Calculated properties

SOGGA run on (100)-oriented SnCuCa surface (P4/nmm, #129), 11.1 Å thick film finished: work function = 3.55 eV
HISS run on Ta2Ru3IrAl2 (P4mm), (110) surface, 4.3 Å film (remark: doubtful: it includes the strain energy of another functional's geometry) finished: surface energy = 2.60 J/m²
HSE12 run on (001)-oriented Bi₂HgSn₂ surface (P1̄, #2), 5.7 Å thick film finished: work function = 4.30 eV
r²SCAN run on MnCoO₃ (R3̄, #148), neutral Li at an interstitial site, supercell size: 40 atoms, reference: pure elements (remark: doubtful) finished: defect formation energy = -1.38 eV
MS-PBEl run on CoNbP (P31m, #157), neutral missing P atom (9-fold site), supercell size: 27 atoms, reference: pure elements (remark: doubtful: it includes the strain energy of another functional's geometry) finished: defect formation energy = 2.44 eV
r²SCAN run on AgScGe (P6̄m2, #187), Ga at the Ge position, 1 out of 12 finished: substitution energy = -0.08 eV
LDA run on (101)-oriented silver tetrabromomercurate surface (I4̄2m, #121), 10.7 Å thick film finished: ionization potential = 6.67 eV
r²SCAN run on AlFe₂Hf (P4/mmm, #123) (remark: doubtful: the run may have ended in a false, metastable or unconverged electronic or spin state) finished: energy of formation = -0.14 eV per atom
GGA-PBEsol run on TiHf₃O₈ (Pm, #6), Nb at the Hf position (site 3 of 3), 1 out of 12 (remark: doubtful: two programs disagree under PBEsol) finished: substitution energy = 2.74 eV
HSE run on cinnabar-type cadmium telluride, Sc at the Cd position, 1 out of 12 (remark: doubtful: it includes the strain energy of another functional's geometry) finished: substitution energy = -0.53 eV
r2SCAN+rVV10 run on zirconium germanate (C2/c, #15) finished: theoretical widest gap near the Fermi level = 4.633 eV, theoretical gap between filled and empty levels = 4.633 eV
LDA run on AlMnV₄ (P4/mmm, #123), Nb at the vanadium position (next to 4 Al, 1 Mn and 9 V), 1 out of 16 (remark: doubtful: it includes the strain energy of another functional's geometry) finished: substitution energy = 0.35 eV
r²SCAN run on Mo3RuIrPt (Amm2) finished: lattice constant a = 8.943 Å, lattice constant b = 2.763 Å, lattice constant c = 14.44 Å
PET-OMAD-S+D3(BJ) (machine-learned potential) run on (110)-oriented K₄CsH₅ surface (C2/m, #12), 11.5 Å thick film finished: surface energy = 0.48 J/m²
vdW-DF run on AlH3 (Cmcm), neutral H vacancy (site 4 of 4), 72-atom cell finished: net spin moment of the cell = 1 μB, largest spin moment on one atom = 0.275 μB
r²SCAN run on HfCu₂Tl₂S₄ (C2/m, #12) (remark: doubtful) finished: hole mass (harmonic mean over directions) = 0.996 m_e
HSE06+D3(BJ) run on Ti₂HfTe₆ (P3̄1m, #162) finished: density of states within about 0.2 eV of the Fermi level = 0.257 states/eV per atom
MACE-MPA-0 (machine-learned potential) run on Sc3PtNi2 (P4/mmm) finished: energy of formation = -0.75 eV per atom
r2SCAN+D4 run on Zn₂HgCd₃S₆ (P3m1, #156), In at the Cd position (site 1 of 3), 1 out of 12 finished: substitution energy = 1.06 eV
optPBE-vdW run on GaCd₂NaO₄ (I4̄2m, #121), neutral interstitial O, supercell size: 40 atoms, reference: pure elements (remark: doubtful: it includes the strain energy of another functional's geometry) finished: defect formation energy = 1.28 eV
r²SCAN run on Cu₂Ti (Cmcm, #63) finished: energy of formation = -0.12 eV per atom
MACE-MPA-0 (machine-learned potential) run on Pd₂Ca₃ (P4/mbm, #127) finished: bulk modulus = 43 GPa
HSE run on AlAg₇ (Fm3̄m, #225), Tl at the Al position, 1 out of 4 finished: substitution energy = 0.39 eV
r²SCAN run on (100)-oriented TaVC₂ surface (C2/m, #12), 19.4 Å thick film finished: work function = 3.92 eV
optB86b-vdW run on WNa₃O₄Cl (P4/nmm, #129), P at the O position, 1 out of 16 finished: net spin moment of the cell = 1 μB, largest spin moment on one atom = 0.329 μB
HSEsol+SOC run on (110)-oriented Ru₂WSi surface (P4/mmm, #123), 4.0 Å thick film finished: density of states within about 0.2 eV of the Fermi level = 0.834 states/eV per atom
HSE run on CoNi3Cu10 (C2) (remark: doubtful: it includes the strain energy of another functional's geometry) finished: energy of formation = 0.07 eV per atom
HSE03 run on (010)-oriented Zn₂Ba₃P₄ surface (C2/m, #12), 4.3 Å thick film finished: theoretical smallest direct gap = 0.709 eV
PET-OMat-S (machine-learned potential) run on zinc indium selenide (P4̄2m, #111) finished: volume = 28.4 Å³ per atom [observed: ZnIn2Se4 (I-4): volume = 26.60 Å³/atom (diffraction)]
r²SCAN run on Ti4CoZn3 (P4/mmm), (110) surface, 6.4 Å film finished: density of states within about 0.2 eV of the Fermi level = 0.637 states/eV per atom, spin polarisation near the Fermi level = -18.25 %, largest spin moment on one atom = 1.673 μB
PET-OMat-S (machine-learned potential) run on NiRh₄Ca₂B₄ (Fmmm, #69), Co at the Rh position (site 1 of 2), 1 out of 12 finished: substitution energy = 0.75 eV
GGA-PBEsol run on Ru4Rh3Ni (P-6m2), (11-20) surface, 6.7 Å film finished: work function = 4.57 eV